Task: estimate the r²SCAN result for GaHfMo$_{8}$ [P$\bar{1}$] (non-spin-polarized).
Answer: calculated VBM–CBM gap 0.0 eV

Task: estimate the DD-RSH-CAM result for Li2MgH4 [I4/mmm].
Answer: calculated VBM–CBM gap 5.9 eV

Task: estimate the r2SCAN+U result for Li2NiF6 [P-31m].
Answer: calculated VBM–CBM gap 2.2 eV

Task: estimate the HSE06 result for BaBiHK$_{2}$ [P4/mmm].
Answer: calculated VBM–CBM gap 1.0 eV

Q: What does DD-RSH-CAM with spin-orbit coupling give for BiBr$_{6}$Cs$_{3}$ [P4$_{2}$/m]?
A: The calculated VBM–CBM gap is 4.5 eV.

Q: What does HSE06 give for OSTh [P4/nmm]?
A: The calculated VBM–CBM gap is 2.0 eV.
In the lab, it shows a band gap of 2.22 eV (single crystal, single-crystal optical absorption).

Q: What does HSE06 give for Br$_{2}$IRb [P2$_{1}$/m]?
A: The calculated VBM–CBM gap is 2.8 eV.

Q: What does HSE06 give for TlBH4 [Pnma]?
A: The calculated VBM–CBM gap is 4.5 eV.

Q: What does DD-r2SCANH with spin-orbit coupling give for AlF$_{7}$Hf [P2$_{1}$]?
A: The calculated VBM–CBM gap is 12.7 eV.

Q: What does r²SCAN give for Ga$_{3}$Pd$_{5}$ [Pbam]?
A: The calculated VBM–CBM gap is 0.0 eV.

Task: estimate the r2SCAN+rVV10 result for Cl$_{2}$CsTl [Fm$\bar{3}$m].
Answer: calculated VBM–CBM gap 4.3 eV

Q: What does r²SCAN give for M-Nb2O5 [I4/mmm]?
A: The calculated VBM–CBM gap is 2.0 eV.
Measurements on Nb2O5 (phase not stated) find a band gap of 3.4 eV (approximate).